Computed values

Calculations on the KAgBr2 (10-10) surface (space group P-3m1) (11.0 Å slab) with PBE+D3 yield an ionization potential of 5.42 eV. Calculations on the LiC (010) surface (space group Immm) (12.0 Å slab) with DFT (r2SCAN) yield an ionization potential of 6.47 eV. With DFT (PBEsol), we obtain for a two-dimensional crystal of Ge3Si3P4As2 (remark: doubtful) an ionization potential of 5.52 eV. With r2SCAN+rVV10, we obtain for the α-bismuth oxide (100) surface (10.8 Å slab) an ionization potential of 4.68 eV. Calculations on a sheet of Na2H6SnO6 (space group R-3) (2 layers) with vdW-DF-C09 yield an ionization potential of 5.81 eV. With DFT (PBE), we obtain for the YScInN3 (110) surface (space group I4mm) (7.1 Å slab) an ionization potential of 3.72 eV. Calculations on the (010) surface of In3NPAs (space group Cm) (8.1 Å film) with DFT (r2SCAN) yield an ionization potential of 5.32 eV. Calculations on the ordered In0.5Ga0.5Sb (11-20) surface (space group P3m1) (6.7 Å slab) with DFT (PBEsol) yield an ionization potential of 4.92 eV. With DFT (PBEsol), we obtain for a two-dimensional crystal of zirconium nitride bromide (ZrNBr) an ionization potential of 6.25 eV. Calculations on the (010) surface of BaSeS (space group Cc) (4.8 Å film) with PBE+D3 yield an ionization potential of 5.28 eV. Calculations on the (10-10) surface of NaLi2H3 (space group P-3m1) (13.1 Å film) with DFT (PBEsol) yield an ionization potential of 4.06 eV. Calculations on the (11-20) surface of In2Ga2P3As (space group R3m) (6.1 Å film) with hybrid DFT (HSE06) yield an ionization potential of 5.61 eV. Calculations on the ordered InAs0.5Sb0.5 (100) surface (space group Pmn2_1) (4.5 Å slab) with rev-vdW-DF2 yield an ionization potential of 5.10 eV. With PBE0@PBE, we obtain for the (0001) surface of K3P (space group P63/mmc) (15.2 Å film) an ionization potential of 2.92 eV. Calculations on the NaCl-type tin selenide (001) surface (17.8 Å slab) with hybrid DFT (HSE06) yield an ionization potential of 4.14 eV. Experimentally, SnSe (orthorhombic (GeS-type, Pnma)) has an ionisation energy of 4.92 eV ((100) face, XPS secondary cut-off). Calculations on the (11-20) surface of CaCd2P2 (space group P-3m1) (4.3 Å film) with DFT (PBE) yield an ionization potential of 4.65 eV. With HSE06@PBE, we obtain for a two-dimensional crystal of ordered SnS0.5Se1.5 (space group Cm) (3-layer-thick film) (remark: doubtful) an ionization potential of 6.34 eV. With DFT (PBE), we obtain for the CdZnSb3I (010) surface (space group Cc) (10.0 Å slab) an ionization potential of 4.57 eV. With hybrid DFT (HSE06), we obtain for the chalcopyrite MgSnAs2 (110) surface (space group I-42d) (8.7 Å slab) an ionization potential of 5.59 eV. Calculations on a two-dimensional crystal of ordered W0.5Mo0.5Se2 (space group Pmmn) (1L) with PBE+D3(BJ) yield an ionization potential of 5.17 eV. Calculations on a neutral Ir vacancy (site 2 of 2) in a sheet of BiIr2NbS8 (36-atom cell) with PBE0 yield an ionization potential of 6.64 eV. With DFT (r2SCAN), we obtain for the monoclinic sodium hydroxide (010) surface (space group P2_1/m) (5.1 Å slab) an ionization potential of 4.44 eV. With DFT (PBE), we obtain for the zincblende gallium phosphide (110) surface (space group F-43m) (3.9 Å slab) an ionization potential of 5.60 eV. Experimentally, it has an ionisation energy of 5.95 eV ((110) face). Calculations on the β-silicon nitride (0001) surface (space group P6_3/m) (4.4 Å slab) with DFT (PBEsol) yield an ionization potential of 5.74 eV. Calculations on the zincblende zinc sulfide (110) surface (space group F-43m) (3.9 Å slab) with DFT (r2SCAN) yield an ionization potential of 6.40 eV. Measurements on it find an ionisation energy of 7.5 eV ((110) face, photoemission). Calculations on the (100) surface of Cd5S2Se2Te (space group I-4m2) (6.5 Å film) with DFT (PBE) yield an ionization potential of 5.29 eV. With DFT (PBEsol), we obtain for the (010) facet of cobalt diarsenide (CoAs2) (space group P2_1/c) (11.6 Å slab) an ionization potential of 4.98 eV. Calculations on a two-dimensional crystal of MoSeTe (space group P-3m1) (3-layer-thick film) with HSE06@PBE (remark: doubtful) yield an ionization potential of 4.99 eV. With PBEsol+D3(BJ), we obtain for the (10-10) surface of cinnabar HgTe (space group P3121) (13.7 Å film) an ionization potential of 4.74 eV. Experimentally, HgTe (F-43m) has an ionisation energy of 5.5 eV (photoelectric threshold). With PBE+D4, we obtain for a (11-20) thin film of gallium antimonide (GaSb) (t ≈ 8 Å, outermost Sb atoms replaced with As) an ionization potential of 4.88 eV. Calculations on neutral antisite arsenic on the phosphorus sublattice (As_P) (site 1 of 3) in a sheet of ordered SiAs0.5P0.5 (36-atom simulation cell) with DFT (PBE) (remark: doubtful) yield an ionization potential of 5.64 eV. Calculations on the (110) facet of vacancy-ordered double perovskite cesium hexachloroplumbate(IV) (7.6 Å slab) with DFT (PBE) yield an ionization potential of 7.28 eV.